{"compound": "orthorhombic Ni₂Co₃Mn₃N₂", "space_group": "Pmmm", "method": "optB88-vdW", "density of states N(E) averaged over approximately E_F ± 0.2 eV [states/eV per atom]": 0.954, "spin polarization P close to the Fermi level [%]": -11.92, "maximum local spin moment [Bohr magnetons]": 2.436}
{"compound": "double perovskite WMgBa₂O₆", "space_group": "Fm3̄m", "system": "uniaxial strain ε = -3% along [001]", "measured": "unstrained WMgBa2O6 (Fm-3m): highest zone-centre phonon 813 cm⁻¹ (powder, Raman)", "method": "PBE", "remark": "without LO-TO splitting", "ω_max(Γ) [cm-1]": 798}
{"compound": "cubic Na₄H₃F", "space_group": "Pm3̄m", "system": "uniaxial strain ε = +1% along [110]", "method": "HSE06@PBE", "theoretical smallest direct gap [eV]": 5.865}
{"compound": "hexagonal Li₂Ba", "space_group": "P6/mmm", "method": "r²SCAN", "volumetric mass density [g cm⁻³]": 2.183, "average nearest-neighbour interatomic distance [Å]": 3.378, "length of lattice vector a [Å]": 5.433, "average Li-site bond length (3 nearest neighbors) [Å]": 3.137}
{"compound": "Li2PbNb2O7", "space_group": "I4/mmm", "method": "LDA", "hole eff. mass (directional harmonic avg.) [mₑ]": 1.027}
{"compound": "hcp Au", "system": "ε_biax = +0.5% in the (112̄0) plane", "method": "optB88-vdW", "remark": "doubtful", "density of states N(E) averaged over approximately E_F ± 0.2 eV [states/eV per atom]": 0.294}
{"compound": "CdZnSeTe", "space_group": "R3m", "system": "-1.2% biaxial strain in the (10-10) plane", "method": "Stillinger-Weber (force field)", "strain energy [meV atom⁻¹]": 2.626, "average in-plane stress (σ_xx + σ_yy)/2 (tensile > 0) [GPa]": -1.248}
{"compound": "monoclinic Al₃In₅N₈", "space_group": "C2/m", "method": "PET-OMat-S (machine-learned potential)", "cell volume per atom [Å3/atom]": 11.3}
{"compound": "cubic Mn₄Ni₃SrO₁₂", "space_group": "Im3̄", "method": "r²SCAN", "magnetic moment [μB per atom]": 0.90}
{"compound": "HT-clinoenstatite MgSiO₃", "system": "ε_biax = -3% in the (001) plane", "measured": "unstrained MgSiO3 (Pbca): volume 10.41 Å³/atom (diffraction)", "method": "PET-MAD-S 1.6 (machine-learned potential)", "cell volume per atom [Å3/atom]": 10.4}
{"compound": "monoclinic Ni₄SiGe₃", "space_group": "Pm", "system": "ε_biax = -1.6% in the (100) plane", "method": "r²SCAN", "longest Si–neighbour distance in the first coordination sphere [Å]": 2.405, "strain perpendicular to the (100) plane [%]": 1.513}
{"compound": "orthorhombic Cu₂KRbO₄", "space_group": "Amm2", "system": "ε_biax = +1.6% in the (001) plane", "method": "PBEsol", "cell volume per atom [Å3/atom]": 18.8}
{"compound": "monoclinic AlGaInSb₃", "space_group": "Cm", "system": "starting from monoclinic Cm structure 2", "method": "MACE-MPA-0+D3(BJ) (machine-learned potential)", "cell volume per atom [Å3/atom]": 30.6}
{"compound": "half-Heusler FeTaSb", "space_group": "F4̄3m", "system": "ε_biax = +1% in the (001) plane", "method": "LDA", "hole eff. mass (directional harmonic avg.) [mₑ]": 0.976}
{"compound": "WN", "space_group": "F-43m", "system": "at 8 GPa", "measured": "WN (P-6m2) at ambient pressure: volume 10.23 Å³/atom (diffraction)", "method": "PBE", "cell volume per atom [Å3/atom]": 12.3}
{"compound": "tetragonal Al₄CuRu", "space_group": "P4/nmm", "system": "ε_biax = -1% in the (001) plane", "method": "PET-OMat-S (machine-learned potential)", "frequency of the lowest Γ-point optical mode (negative values denote imaginary frequencies) [cm-1]": 42.20}
{"compound": "cubic ZnCo₁₀Fe₁₂B₆", "space_group": "Fm3̄m", "method": "PBE", "length of lattice vector a [Å]": 10.52}
{"compound": "monoclinic Co₂Fe₃", "space_group": "C2/m", "method": "PBE", "magnetic moment [μB per atom]": 2.26}
{"compound": "cubic K₃SbCl₆", "space_group": "Fm3̄m", "method": "r²SCAN", "E_form [eV atom⁻¹]": -1.68}
{"compound": "cubic PbZrBa₂O₆", "space_group": "Fm3̄m", "system": "ε_biax = -3% in the (001) plane", "method": "PBEsol", "theoretical smallest direct gap [eV]": 2.493}
{"compound": "monoclinic HgCdCl₂Br₂", "space_group": "P2₁/m", "system": "uniaxial strain ε = +0.8% along [010]", "method": "PBE+D3(BJ)", "cell volume per atom [Å3/atom]": 27.8}
{"compound": "hexagonal ZnTe", "space_group": "P6₃mc", "measured": "ZnTe (zincblende, F-43m): formation enthalpy -119.2 kJ/mol (298 K)", "method": "PBE+D3(BJ)", "remark": "doubtful: it includes the strain energy of another functional's geometry", "E_form [eV atom⁻¹]": -0.38}
{"compound": "Rb3NbO8", "space_group": "I-42m", "method": "r²SCAN", "frequency of the lowest Γ-point optical mode (negative values denote imaginary frequencies) [cm-1]": 41.82, "mean electronic dielectric constant ε_∞": 2.669, "static refractive index n(0) averaged over directions": 1.634, "optical birefringence (extraordinary minus ordinary)": -0.001}
{"compound": "monoclinic ZrAl₂BaO₆", "space_group": "P2₁/m", "method": "PBEsol", "theoretical electronic band gap [eV]": 2.23}